r2SCAN predicts that a substitutional Sn impurity at the Ge site (SnGe) in Ag1 Ba1 Ge1 Mg2 in I4mm, #107 (1 in 5) has a near-Fermi-level density of states (DOS, window half-width ≈ 0.4 eV) of 0.424 states/eV per atom.

r2SCAN+rVV10 gives a (100)-oriented Bi1 Cl6 Cu1 Tl1 surface in C2, #5 (13.8 Å film) (remark: doubtful: it includes the strain energy of another functional's geometry) an E$_{surf}$ of 0.24 J m⁻².

HLE17 gives Bi1 Br2 O2 Sm1 in P4mm, #99 a magnetization M of 0.83 μB/atom.

HSE06 predicts that a neutral Al interstitial in CaPtAuAl2 in P4/nmm (30-atom cell) has a near-Fermi-level density of states (DOS, window half-width ≈ 0.4 eV) of 0.365 states/eV per atom.

PET-OMat-S (machine-learned potential) predicts that a neutral missing Ga atom (VGa) (site 1 of 3) in Ba2 Ga4 In3 Zn1 in P$\bar{4}$m2, #115 (30-atom cell, from the pure elements) has a defect formation enthalpy ΔH$_f$ of 0.56 eV.

LDA gives Cd2 O7 V2 in C2/m, #12 a cell volume per atom of 13.6 Å³ per atom. Experiment gives Cd2 O7 V2 (P-1) a volume of 12.79 Å³/atom (296 K, diffraction).

r2SCAN predicts that a substitutional Cl impurity at the Br site (ClBr) in Br1 In1 O4 Sb2 in P4/mmm, #123 (1 in 4) has a substitution energy of -0.33 eV.

r2SCAN+SOC predicts that the (110) surface of Mg3PtPd2 in P4/mmm (12.7 Å film) has a near-Fermi-level density of states (DOS, window half-width ≈ 0.2 eV) of 0.403 states/eV per atom.

r2SCAN+rVV10 gives Ac4 Cl5 Co1 in Immm, #71 an E$_{form}$ of -1.89 eV per atom.

PBEsol+SOC gives a (110)-oriented Cr3 W1 surface in Fm$\bar{3}$m, #225 (6.2 Å film) (remark: doubtful) a work function of 4.95 eV.

BEEF-vdW gives a (101)-oriented Cu2 Nb1 surface in I4/mmm, #139 (10.5 Å film) a near-Fermi-level density of states (DOS, window half-width ≈ 0.2 eV) of 0.678 states/eV per atom.

PBEsol gives Bi1 In1 Se2 in R$\bar{3}$m, #166 an E$_{form}$ of -0.38 eV per atom.